DFT results

Formula; Symmetry; System; Theory; Remark; Result; observed
Cu3Au-type TiPt₃; -; -; PBEsol; doubtful; density of states within about 0.2 eV of the Fermi energy 0.367 states/eV per atom; -
epsilon-molybdenum(VI) oxide; -; 2D slab, 2 layers; HSEsol; -; E_vac − E_CBM 6.72 eV; MoO3 (Pnma): electron affinity = 6.4 eV
CuSnO₂; P4mm, tetragonal; -; SevenNet-0 (machine-learned potential); doubtful: it includes the strain energy of another functional's geometry; ΔHf -0.89 eV per atom; -
WVS₂Te₂; P-6m2, hexagonal; -; PBE+D3(BJ); -; "lattice parameter a 3.268 Å; c-axis lattice parameter 13.07 Å"; -
ordered CsCl₀.₅Br₀.₅; R-3m, rhombohedral; Br-site S, 1 in 7; r²SCAN; -; "cell spin magnetic moment 1 Bohr magnetons; maximum spin magnetic moment on a single atom 0.868 Bohr magnetons"; -
HfZrAs2Br2; P2/m; -; LDA; -; density of states within about 0.2 eV of the Fermi energy 0.305 states/eV per atom; -
tetradymite-type Sb₂SeTe₂; R-3m, rhombohedral; -; PBE+D3(BJ); -; average volume per atom 29.7 Å3/atom; volume = 30.32 Å³/atom (302 K, diffraction)
Ru₂Pt; C2/m, monoclinic; -; SevenNet-l3i5 (machine-learned potential); -; average volume per atom 14.5 Å3/atom; -
cubic strontium fluoride; -; (111) slab, 10.0 Å film; PET-MAD-S 1.6 (machine-learned potential); -; surface energy γ 0.45 J m-2; surface energy = 0.42 J/m² (single crystal, (111) face, cleavage)
ordered Al₀.₅In₀.₅N; Pmc2₁, orthorhombic; -; HSE06; -; calculated band gap 2.53 eV; Al0.5In0.5N (alloy, wurtzite, P63mc): optical gap = 2.56 eV (film, sputtered on sapphire, degenerate n-type 10^20-10^21 cm-3, Burstein-Moss shifted)
Ag; -; (0001) film, about 10 Å thick; PBEsol; -; WF 4.56 eV; -
WC-type niobium mononitride; -; (11-20) slab, 8.8 Å film; PET-MAD-S 1.6 (machine-learned potential); -; surface energy γ 3.32 J m-2; -